DFT results

When SiC (silicon carbide) (space group R-3m) is calculated with rev-vdW-DF2, the density of states N(E) averaged over approximately E_F ± 0.2 eV is 0.137 states/eV per atom. When Ba6PbSnO2 (space group P4/mmm) is calculated with DFT (LDA), the unit-cell edge length a is 5.378 Å, the length of lattice vector c is 10.76 Å, the calculated density is 6.310 g/cm^3 and the mean nearest-neighbour distance is 2.910 Å. We ran SCAN on ordered Ga0.25Al0.75N (space group Pm) and found that its calculated E_gap is 4.10 eV. When Ga0.25Al0.75N (alloy, P63mc) is measured, the band gap is 5.2 eV (film, doped, 295 K, photoluminescence). We ran DFT-PBEsol on tetragonal perovskite strontium stannate (+1.5% (100) biaxial strain) (remark: doubtful) and found that its hole eff. mass (directional harmonic avg.) is 1.697 mₑ. We ran DFT-r2SCAN on NdGaGe (space group P-6m2) (remark: not the ground state) and found that its density of states N(E) averaged over approximately E_F ± 0.2 eV is 1.084 states/eV per atom, its mean Fermi velocity ⟨v_F⟩ is 2.346 10⁵ m/s, its spin polarisation of the electronic states near the Fermi level is 63.35 % and its maximum local spin moment is 2.936 μB. When ordered KCl0.5Br0.5 (space group R-3m) (-2% (0001) biaxial strain) is calculated with DFT-PBEsol, the cell volume per atom is 31.8 Å³ per atom. We ran DFT-r2SCAN on K3MoF6 (potassium hexafluoromolybdate(III)) (space group Fm-3m) (under 15 GPa) and found that its net spin moment is 0.30 μB/atom. We ran DFT-PBEsol on ScAl2N3 (space group P3m1) (-1% biaxial strain in the (0001) plane) and found that its unit-cell edge length a is 3.161 Å, its length of lattice vector c is 7.992 Å, its calculated density is 3.384 g/cm^3, its mean nearest-neighbour distance is 1.920 Å, its minimum first-shell distance around N is 1.891 Å and its longest center-to-vertex distance in the N coordination polyhedron is 2.129 Å. When cubic LaAlO3 (space group Pm-3m) (+1.6% biaxial strain in the (001) plane) is calculated with GW (G0W0@PBE), the calculated direct band gap is 4.562 eV. In experiments on unstrained LaAlO3 (perovskite, R-3c), the band gap is 5.6 eV. We ran DFT-PBE on Ge5Si6 (space group C2/c) (under 6 GPa) and found that its density of states N(E) averaged over approximately E_F ± 0.4 eV is 0.386 states/eV per atom. When body-centered cubic potassium is calculated with DFT (LDA), the density of states N(E) averaged over approximately E_F ± 0.2 eV is 0.711 states/eV per atom and the mean Fermi velocity ⟨v_F⟩ is 8.222 10⁵ m/s. We ran SevenNet-0+D3(BJ) (machine-learned potential) on NaTaS3 (space group R3c) and found that its lowest q = 0 optical phonon frequency ν_opt (minus sign if imaginary) is 62.37 1/cm. When ScNbP2 (space group Pmc21) is calculated with DFT-PBEsol, the cell volume per atom is 15.5 Å³ per atom. When TaTe4 (tantalum tetratelluride) (space group P4/mcc) (-3.6% (001) biaxial strain) is calculated with PET-MAD-S 1.6 (machine-learned potential) (remark: without LO-TO splitting), the highest optical phonon frequency at Γ is 170 1/cm. When Ca2InN (space group Cmcm) is calculated with DFT (LDA), the density of states N(E) averaged over approximately E_F ± 0.2 eV is 0.297 states/eV per atom. When MgZn2O3 (space group Cm) (-1% strain applied along the [010] axis) is calculated with DFT-PBE, the hole eff. mass (directional harmonic avg.) is 0.704 mₑ, the elastic strain energy is 0.505 meV per atom and the uniaxial stress (+ tensile, − compressive) is -1.232 GPa.